Calculated properties

cubic GdLaPd4 (F-43m), biaxially strained by +2% in the (001) plane by r²SCAN → computed electronic band gap 0.00 eV
NaMg4LaP4 (P2/m) by HSE06@PBE → computed electronic band gap 1.63 eV
rhombohedral InAl5N6 (R3) by HSE06@PBE → computed electronic band gap 4.04 eV
monoclinic SnGeSi2O8 (Pm) by HSE06@PBE → computed electronic band gap 3.84 eV
layered hexagonal ScN, starting from the wurtzite structure by r2SCANh → computed electronic band gap 1.47 eV; vs measured: ScN (rock salt, Fm-3m): band gap = 1.2 eV (ARPES)
pyrochlore Cd2Ta2O7 by GGA-PBEsol → computed electronic band gap 2.00 eV; vs measured: band gap = 3.35 eV
ε-Fe2N-type W2C, biaxially strained by +2.4% in the (10-10) plane by DFT-LDA → computed electronic band gap 0.00 eV; vs measured: unstrained W2C (hexagonal): band gap = 0 eV (a metal, no gap)
tetragonal Ta2PbSiGe4 (P-42m), biaxially strained by -2% in the (001) plane by GGA-PBE → computed electronic band gap 0.00 eV